Calculated properties

Calculations on MgHgMn2Te4 [R3m] with PBEsol (remark: not the ground state) yield a C44 of 10.04 GPa, a maximum spin magnetic moment on a single atom of 4.426 μ_B, a Poisson's ratio (Hill) of 0.369, a vL (polycrystal) of 3.189 km s⁻¹, a polycrystalline transverse sound velocity of 1.453 km s⁻¹ and a θD^el of 153.3 K. With EAM (force field), we obtain for beta′-TiCu4 a softest optical mode frequency at q = 0 (negative if unstable) of 137.3 cm-1. Calculations on TaCu3Al2 [P63/mmc] with SOGGA11 yield a cell volume per atom of 14.6 Å³/atom. With rev-vdW-DF2, we obtain for C2HgN2Te2 [C2/m] an electron effective mass m* of 0.53 m0. Calculations on Bi3O4At [P4/mmm] with PBEsol yield a ΔHf of -1.22 eV/atom. With r2SCAN, we obtain for Ga3B5N7P [P3m1] a cell volume per atom of 8.7 Å³/atom. With AK13, we obtain for Al4B3P3As4 [R3m] (+0.75% uniaxial deformation along [0001]) an electron effective mass m* of 0.23 m0. With BEEF-vdW, we obtain for Ag8In [I4/mmm] (remark: doubtful: the k-mesh, or the interpolation on it, may be too coarse) a D(E) averaged from about 0.2 eV below to about 0.2 eV above EF of 0.282 states/eV per atom. Calculations on Cd2Hg2SeTe3 [Cm] with r2SCAN yield a cell volume per atom of 33.9 Å³/atom. Calculations on hcp Ru (-1.6% (0001) biaxial strain) with EAM (force field) (remark: without LO-TO splitting) yield a highest optical phonon frequency at Γ of 332 cm-1. With r²SCAN+D3(BJ), we obtain for CO2 [C2/c] (remark: doubtful) a reciprocal of the direction-averaged inverse hole effective mass of 3.316 m0. Calculations on CdS2O7 [P-1] with PBEsol yield an electron effective mass m* of 0.61 m0. Calculations on Bi5As4Te [Immm] (under 2 GPa pressure) with r2SCAN yield a lattice constant a of 4.128 Å, a b-axis lattice constant of 6.017 Å, a c lattice constant of 22.13 Å, a ρ of 8.894 g/cm3, a mean nearest-neighbour distance of 2.923 Å and a distance from tellurium to the closest atom in its first coordination shell of 3.009 Å. With r2SCAN, we obtain for Co2B [I4/mcm] (under 7.5 GPa pressure) a volumetric strain of -2.525 %. With HSE06, we obtain for TcOF4 [C2/c] (remark: doubtful: it includes the strain energy of another functional's geometry) a ΔHf of -1.86 eV/atom. With r²SCAN+D3(BJ), we obtain for C22H14N2 [P21/c] (at 2 GPa) a cell volume per atom of 8.2 Å³/atom. Experimentally, C22H14N2 (P21/c) at ambient pressure has a volume of 9.59 Å³/atom (293 K, diffraction). Calculations on Pd2Co3Pt2Ni [I-4m2] (-1.5% (100) biaxial strain) with HSE06 yield a calculated electronic band gap of 0.00 eV. With rigid-ion Morse (force field), we obtain for Sr4CaO5 [I4/m] an incompressibility of 82 GPa. Calculations on Pb3HgSSe3 [Cm] with LDA yield a cell volume per atom of 26.2 Å³/atom. Calculations on Sc5Co [C2/m] (-0.5% biaxial strain in the (001) plane) with r2SCAN yield a calculated electronic band gap of 0.00 eV. Calculations on Ti4IrCo [P4/mmm] (+2.4% [100]/[001] shear strain) with vdW-DF (remark: doubtful) yield a net spin moment of 0.03 μB per atom. With mTASK, we obtain for MgC2 [P42/mnm] (+1.5% (110) biaxial strain) an electron effective mass m* of 0.42 m0. Calculations on Cs2PbZn2S4 [C2/m] (under biaxial strain of +1.6% in the (001) plane, other dimensions fixed) with r2SCAN yield a reciprocal of the direction-averaged inverse hole effective mass of 1.238 m0, a median photon energy of the optical transitions of 5.582 eV, a ΔE vs. the undeformed cell of 2.887 meV per atom and an avg. in-plane stress (+ = tension) of 1.150 GPa. Calculations on C26H12F6N2S4 [P-1] with TASK yield a calculated electronic band gap of 1.72 eV.